rock-salt NaF (Fm-3m) (+3% biaxial strain in the (111) plane, other dimensions held) was studied in LDA (VWN), where its calculated smallest direct gap equals 5.781 eV. In experiments on unstrained NaF (Fm-3m), the band gap is 11.5 eV (approximate).

Within rSCAN, Mg2NiAg (P4/mmm) is found to have a density of states within about 0.2 eV of the Fermi level of 0.445 states/eV per atom and a mean Fermi velocity of 6.566 10⁵ m/s.

ilmenite-type zinc tin trioxide (R-3, #148) (+2.4% uniaxial strain along [0001]) was studied in PBEsol, where its volume equals 12 Å³ per atom.

Within HSE06, the tantalum manganese silicide Ta2Mn3Si (R-3m, #166) is found to have a density of states within about 0.2 eV of the Fermi level of 0.449 states/eV per atom, a spin polarisation near the Fermi level of 34.68 % and a largest spin moment on one atom of 3.644 μB.

the beryllium magnesium tin phosphide BeMgSn2P4 (I-42m, #121) was studied in PBEsol (remark: doubtful), where its mean electronic relative permittivity equals 11.27 and its long-wavelength refractive index (mean over directions) equals 3.357.

Within LDA, Sr6Pb2SO (Fm-3m, #225) is found to have a shear modulus (Hill average) of 31.40 GPa, a Young's modulus (Hill average) of 76.41 GPa, a highest zone-centre vibration of the computed cell of 327.6 cm⁻¹, a Poisson's ratio (Hill average) of 0.217, a longitudinal speed of sound in a polycrystal of 3.952 km/s and a transverse speed of sound in a polycrystal of 2.376 km/s.

Within HSE06, the lanthanum iron germanide LaFeGe3 (I4mm, #107) (-0.75% biaxial strain in the (001) plane) is found to have a volume of 18 Å³ per atom. As measured, unstrained LaFeGe3 (I4mm) has a volume of 19.01 Å³/atom (295 K, diffraction).

ordered La3Zn2Al0.5In0.5 (I4/mmm, #139) was studied in r2SCAN+SOC, where its volume equals 27 Å³ per atom.

Within PBEsol, Ga3AlN3P (R3m) (remark: doubtful: the gap is so narrow that the bands may be inverted) is found to have a hole mass (harmonic mean over directions) of 0.350 m_e.

Within DSH+SOC, the lead bromide PbBr3 (C2/m, #12) (+2.25% shear strain between [100] and [010]) is found to have a calculated smallest direct gap of 3.284 eV.

the bismuth gallium oxide BiGaO3 (Cm, #8) (+2% biaxial strain in the (001) plane) was studied in MGGAC, where its calculated smallest direct gap equals 3.811 eV.

the potassium lanthanum mercury bromide KLaHgBr6 (P312, #149) (at 1 GPa) was studied in PBEsol (remark: without LO-TO splitting), where its top optical phonon equals 170 cm⁻¹.

ordered In0.5Al0.25Ga0.25S (Cm, #8) (-0.5% biaxial strain in the (010) plane) was studied in PET-OMat-S (machine-learned potential), where its volume equals 25 Å³ per atom.

Within MS0, NbCoMo4 (Cmm2) (+1.6% biaxial strain in the (001) plane) is found to have a calculated band gap of 0.0 eV.

ordered AlP0.4As0.2Sb0.4 (R3m, #160) was studied in PBEsol (remark: doubtful: the gap is so narrow that the bands may be inverted), where its hole mass (harmonic mean over directions) equals 0.272 m_e.

Within PET-OMat-S (machine-learned potential), V3Mn (P4/mmm) (remark: without LO-TO splitting) is found to have a top optical phonon of 318 cm⁻¹.